- intermetallic FeIr₈ (I4/mmm, tetragonal), biaxially strained by +1% in the (001) plane: DFT-HSE06 computed electronic band gap 0.0 eV
- UCsO₃Br (P2₁/m, monoclinic): DFT-r2SCAN minimum first-shell distance around Br 3.102 Å, longest Br–X distance (X = first-shell neighbor) 3.127 Å
- intermetallic FePt₆Ni (P4/mmm, tetragonal), biaxially strained by +1% in the (001) plane: EAM (force field) strain energy 2.140 meV per atom, average of the two in-plane principal stresses (tension taken as positive) 2.420 GPa
- cobalt copper oxide CoCuO₄ (I4₁md, tetragonal), under 12 GPa: MACE-MPA-0 (machine-learned potential) mean atomic volume 9 Å^3/atom
- Rb₂SiH₅F (I4mm, tetragonal): DFT-HSE06 compression modulus 17 GPa
- intermetallic GdCu₂ (Imma, orthorhombic), biaxially strained by -1.5% in the (001) plane: DFT-r2SCAN net magnetization 2.5 μ_B/atom
- thallium uranium fluoride TlUF₆ (R-3, rhombohedral): PBEsol+U maximum spin magnetic moment on a single atom 1.087 μB
- intermetallic HfTaAl (P6₃/mmc, hexagonal): BEEF-vdW density of states N(E) averaged over approximately E_F ± 0.2 eV 0.382 states/eV per atom, Hill-averaged shear modulus G_H 75.78 GPa, VRH Young's modulus 193.9 GPa, second-order elastic constant C11 257.0 GPa, second-order elastic constant C12 119.6 GPa, second-order elastic constant C13 58.21 GPa
- ZnMgGeO₄ (Cm, monoclinic): DFT-r2SCAN mean atomic volume 11 Å^3/atom
- CrCo2PdN (P4/mmm): DFT (LDA) density of states N(E) averaged over approximately E_F ± 0.2 eV 1.505 states/eV per atom, near-E_F spin polarization -11.08 %, maximum spin magnetic moment on a single atom 1.167 μB
- lanthanum gold indium oxide LaAu₂InO₄ (C2/m, monoclinic): evGW0@PBEsol computed electronic band gap 2.7 eV
- Ni4AgCu (Amm2): DFT-PBEsol lowest optical-branch frequency at the BZ center (negative for an imaginary mode) 116.6 cm^-1
- uranium iron phosphide UFe₂P₂ (P4/nmm, tetragonal), biaxially strained by +1.5% in the (001) plane: DFT-PBEsol lattice parameter along the a axis 3.920 Å, cell parameter along the c axis 8.701 Å, ρ 10.23 g/cc, average nearest-neighbor distance 2.350 Å, minimum first-shell distance around U 2.913 Å, longest U–X distance (X = first-shell neighbor) 3.360 Å
- Sb2Se2Te (R3m): r2SCAN+D4 mean atomic volume 29 Å^3/atom; vs experiment: volume 28.79 Å³/atom (diffraction)
- gold indium antimonide Au₂In₂Sb (P-3m1, trigonal), biaxially strained by +2% in the (0001) plane: DFT-PBEsol density of states N(E) averaged over approximately E_F ± 0.2 eV 0.431 states/eV per atom, average of the two in-plane principal stresses (tension taken as positive) 1.015 GPa
- PNO₂F₆ (C2/m, monoclinic), biaxially strained by -2% in the (001) plane: r2SCAN+D3(BJ) lattice parameter along the a axis 8.391 Å, lattice constant b 5.420 Å, cell parameter along the c axis 4.864 Å, ρ 2.868 g/cc, average nearest-neighbor distance 1.471 Å, minimum first-shell distance around F 1.613 Å